Simulation summary

FeRu [Pm-3m]
functional: PBE
elastic Debye temperature: 433.1 K

Co3Ta [R-3m]
functional: EAM (force field)
volume: 12 Å³ per atom
expt.: volume = 12.21 Å³/atom (diffraction)

MnTe [Cmc21]
functional: r²SCAN0
magnetic moment: 0.0 μB per atom

Ga3Fe [P4_2/mnm], -1.2% biaxial strain in the (001) plane
functional: r2SCAN
energy relative to the unstrained cell: 3.192 meV/atom
mean in-plane stress, positive in tension: -2.576 GPa

Mg4AuBi2Sb3 [Pm]
functional: PBE
volume: 31 Å³ per atom

C15 Au2Na
functional: PBEsol
density: 11.68 g/cm³
mean distance to the nearest neighbour: 2.915 Å
lattice constant a: 7.797 Å
mean distance from the Au site to its 6 nearest neighbours: 2.757 Å
expt.: a = 7.81 Å (Cu2Mg type (C15))

WNbSi4 [P2_1/m], +2.4% biaxial strain in the (001) plane, other dimensions held
functional: MACE-MPA-0 (machine-learned potential)
energy relative to the unstrained cell: 27.74 meV/atom
mean in-plane stress, positive in tension: 12.15 GPa

NbBiLi2O6 [R-3]
functional: PBEsol
hole mass (harmonic mean over directions): 2.051 m_e
shear modulus (Hill average): 77.20 GPa
Young's modulus (Hill average): 192.7 GPa
elastic constant C11: 227.9 GPa
elastic constant C12: 56.41 GPa

Sc2YAlO6 [P4/mmm]
functional: MACE-MPA-0 (machine-learned potential)
volume: 13 Å³ per atom

BSb [I4/mmm]
functional: PBE
density: 6.980 g/cm³
mean distance to the nearest neighbour: 2.503 Å
lattice constant a: 3.550 Å
lattice constant c: 5.005 Å
mean distance from the B site to its 6 nearest neighbours: 2.508 Å

MoTe2, two-dimensional structure
functional: PBE0@PBE
electron affinity: 3.0 eV

Ni8CoFe2Mn [Pmm2], +1.6% biaxial strain in the (010) plane
functional: PET-OMat-S (machine-learned potential)
volume: 11 Å³ per atom

Al3Ga3NP5 [Cm], +1% uniaxial strain along [010]
functional: MACE-MPA-0+D3(BJ) (machine-learned potential)
energy relative to the unstrained cell: 0.642 meV/atom
uniaxial stress, positive in tension: 1.099 GPa

CsCl-type PtTi, at 9 GPa
functional: PBEsol
lattice constant a: 3.098 Å
density: 13.57 g/cm³
mean distance to the nearest neighbour: 2.683 Å
expt.: PtTi (Pm-3m) at ambient pressure: a = 3.192 Å (diffraction)

PbInO2 [P4/mmm]
functional: revPBE+D3(BJ)
density of states within about 0.2 eV of the Fermi level: 0.301 states/eV per atom
mean Fermi velocity: 5.018 10⁵ m/s

PtSSe, two-dimensional structure, +1.5% biaxial strain in its plane
functional: r2SCAN
electron affinity: 4.5 eV

GeO [P4/nmm], at 0.5 GPa
functional: rev-vdW-DF2
theoretical smallest direct gap: 1.874 eV

AlGa2BAs4 [Pm], at 3 GPa
functional: GFN1-xTB (tight binding)
volume: 20 Å³ per atom

Nb2CN [P3m1], +3% biaxial strain in the (0001) plane, other dimensions held
functional: PBEsol
density of states within about 0.2 eV of the Fermi level: 0.710 states/eV per atom
mean in-plane stress, positive in tension: 11.08 GPa

B2 RhY
functional: r2SCAN
volume: 20 Å³ per atom
expt.: volume = 19.77 Å³/atom (diffraction)

WN [P6_3/mmc]
functional: PBE
remark: doubtful: it includes the strain energy of another functional's geometry
energy relative to the wurtzite structure: 241.4 meV/atom

B2PN [P-4m2], -1.6% biaxial strain in the (001) plane
functional: PBE+D3
theoretical band gap: 0.5 eV

SnCuO2 [P4mm]
functional: LDA
formation energy: -0.9 eV per atom

WC-type MoP, +2.4% biaxial strain in the (0001) plane
functional: PBE
lowest optical phonon at the zone centre (negative if imaginary): 366.3 cm⁻¹